Calculated properties

[r2SCAN+rVV10] CsCl-type LuPd [Pm-3m]: cell volume per atom = 19.6 Å³ per atom; vs expt.: volume = 20.04 Å³/atom (diffraction)
[r²SCAN] CrMn [Pm-3m]: cell volume per atom = 14.1 Å³ per atom
[r²SCAN] NaAl(CO3)(OH)2 [Imma]: cell volume per atom = 9.7 Å³ per atom; vs expt.: volume = 9.84 Å³/atom (diffraction)
[r2SCAN+rVV10] RbK3Te4 [Pmm2]: cell volume per atom = 44.5 Å³ per atom
[r2SCAN+rVV10] Rb2SrTaO3N [Pc]: cell volume per atom = 17.1 Å³ per atom
[GGA-PBEsol] Na2Ti4O9 [P-3c1]: cell volume per atom = 11.4 Å³ per atom
[r²SCAN] Li18Cd11Sn9SbHS39 [P1]: cell volume per atom = 23.1 Å³ per atom
[HSE] LuBi3O6 [R-3]: cell volume per atom = 17.2 Å³ per atom
[HSE] LaHfNbO6 [Pna21]: cell volume per atom = 13.3 Å³ per atom
[r2SCAN+U] BaCaF4 [I41/amd]: cell volume per atom = 16.5 Å³ per atom
[r²SCAN] NaFe10Co12Bi2 [P4/mmm]: cell volume per atom = 13.7 Å³ per atom
[r²SCAN] Ta2SiC3 [P-3m1]: cell volume per atom = 11.6 Å³ per atom